Simulation summary

Measurements on HgS (F-43m) find a volume of 25.05 Å³/atom (diffraction). Calculations on beta-HgS (F-43m, #216) with Stillinger-Weber (force field) yield an average volume per atom of 25 A^3/atom.

With HSE12s, we obtain for V5Zr (Cmmm, #65) (remark: doubtful: it relaxed to a cell whose proportions differ from the given one's by over 8%) an average volume per atom of 15 A^3/atom.

Calculations on Mg2YTaO6 (R3) with HSE06 yield an average volume per atom of 12 A^3/atom.

With PET-OMat-S (machine-learned potential), we obtain for Zr7Mn2 (C2/m) an average volume per atom of 20 A^3/atom.